Simulation summary

Formula; Symmetry; Case; observed; Functional; Remark; Result
Ga2TaO5; Pc, monoclinic; -; -; DFT (r2SCAN); -; net magnetic moment μ 0.00 μ_B/atom
Mg3FeInN4; P21/c, monoclinic; -; -; DFT (r2SCAN); -; "maximum on-site magnetic moment 3.23 μB; magnetization 0.00 T; energy advantage of parallel spin alignment over the best alternative arrangement -605 meV per magnetic atom"
FeRu; P63/mmc, hexagonal; (10-11)-oriented surface; -; DFT (r2SCAN); -; γ_surf 2.40 J/m²
Ni3NbO6; P21/c; -; -; r²SCAN+U; -; calculated energy band gap 1.18 eV
BaThZr2ON4; P4/mmm, tetragonal; -; -; DFT (r2SCAN); -; "mass per unit volume 7.36 g/cm3; energy above the convex hull of competing phases 48 meV per atom; cohesive energy of the solid 6.65 eV per atom"
CuVO3; R3c, rhombohedral; -; -; r²SCAN+U; -; "mass per unit volume 5.37 g/cm3; energy above the convex hull of competing phases 78 meV per atom"
Sr3YRuO6; R-3c, rhombohedral; -; -; DFT (r2SCAN); -; bulk elastic modulus 117 GPa
Cd2Nb2O6F; Fd-3m, cubic; -; -; DFT (r2SCAN); -; "mass per unit volume 6.08 g/cm3; energy above the convex hull of competing phases 114 meV per atom; cohesive energy of the solid 5.35 eV per atom; electronic DOS g(E_F) 0.07 per eV per atom"
Sc20Mn3Ni4; Amm2, orthorhombic; -; -; DFT (r2SCAN); the magnetic order is undecided; "maximum on-site magnetic moment 3.87 μB; magnetization 0.00 T; magnitude of the spin polarization at the Fermi level 0.00 %; energy advantage of parallel spin alignment over the best alternative arrangement -73.1 meV per magnetic atom"
MoTc2; I4/mmm, tetragonal; no spin; -; DFT (r2SCAN); -; "mass per unit volume 10.88 g/cm3; cohesive energy of the solid 5.93 eV per atom; electronic DOS g(E_F) 1.034 per eV per atom"
N3S4Cl; Cmcm, orthorhombic; -; -; r²SCAN+rVV10; -; net magnetic moment μ 0.00 μ_B/atom
MgNbFe2P2; P4/nmm, tetragonal; -; -; DFT (r2SCAN); -; formation energy -0.58 eV per atom
CsTl2Fe3O6; P21, monoclinic; double counting: following, kelvin: 600; -; r²SCAN+DMFT at 600 K, paramagnetic; -; "gap in the paramagnetic DMFT spectral function 2.0 eV; largest long-lived local moment along one axis in paramagnetic DMFT 4.60 μB; largest DMFT instantaneous local moment m_inst along the spin quantisation axis 4.64 μB"
Sr2CrTiO6; Cmmm, orthorhombic; -; -; r²SCAN+U; -; formation energy -3.04 eV per atom
MgSiF6; P-31c, trigonal; -; -; G0W0@r²SCAN, before the exciton; -; calculated QP gap E_g (G₀W₀, no e–h interaction) 13.75 eV
GeRuSiO6; P21, monoclinic; -; -; DFT (r2SCAN); -; "maximum on-site magnetic moment 0.98 μB; magnetization 0.00 T; magnitude of the spin polarization at the Fermi level 0.00 %"
BaAu2(AsO4)2; P-1, triclinic; -; -; DFT (r2SCAN); -; bulk elastic modulus 46 GPa
Ca2Pd2O5; Pbam, orthorhombic; -; -; DFT (r2SCAN); -; volume per atom 12.6 Å³/atom
MgRu; P63/mmc, hexagonal; -; -; DFT (r2SCAN); -; volume per atom 17.2 Å³/atom
wurtzite AlP; -; -; "AlP (F-43m): smallest direct gap = 3.62 eV (experimental value from Madelung's handbook); AlP (adamantine, F-43m): band gap = 2.41 eV (300 K)"; QSGW with the vertex; -; "quasiparticle band gap from QSGW including vertex corrections 3.04 eV; minimum vertical gap E_g,dir at the vertex-corrected QSGW level 3.58 eV"
Rh3F4; P-1, triclinic; -; -; DFT (r2SCAN); the magnetic order is undecided; "maximum on-site magnetic moment 1.03 μB; magnetization 0.05 T; magnitude of the spin polarization at the Fermi level 2 %; energy advantage of parallel spin alignment over the best alternative arrangement 0.0 meV per magnetic atom"
MnScO3; Cc; -; -; hybrid DFT (HSE06); -; calculated E_g (direct) 2.52 eV
NbAl2C3; R3m; -; -; r²SCAN+rVV10; -; formation energy 0.13 eV per atom
Ta2MnB2; P4/mbm, tetragonal; -; -; DFT (r2SCAN); -; volume per atom 11.2 Å³/atom